DFT results

compound & space group & functional & shear modulus of elasticity [GPa] & Young's modulus E [GPa] & observed \\
\hline
AgCuAl2S4 & #82 & r2SCAN meta-GGA & 28 & 76 & - \\
rock-salt TaC & Fm-3m & DFT-LDA & 241 & 590 & shear modulus = 216 GPa (room-temperature experiment of Brown et al. 1966), Young's modulus = 550 GPa \\
Mg3Ti2O7 & #36 & r2SCAN meta-GGA & 89 & 228 & - \\
Mn4Co4Ni4GeSi3 & #65 & r2SCAN meta-GGA & 96 & 247 & - \\
CrSi2-type TaGe2 & - & GGA-PBEsol & 116 & 283 & - \\
Lu2ZnSe4 & #62 & r²SCAN+rVV10 & 29 & 76 & - \\
NaAgNi2V2O8 & #11 & r²SCAN+rVV10 & 44 & 119 & - \\
La5Au2Bi & #140 & r²SCAN+rVV10 & 17 & 46 & - \\
Zr6Pd16Ga7 & #225 & r2SCAN meta-GGA & 58 & 156 & - \\
MgZrSb & P4/nmm & r2SCAN meta-GGA & 43 & 109 & - \\
L12 Pt3Sn & - & GGA-PBEsol & 67 & 183 & - \\
Ni2PdPt2 & #166 & r2SCAN meta-GGA & 88 & 231 & - \\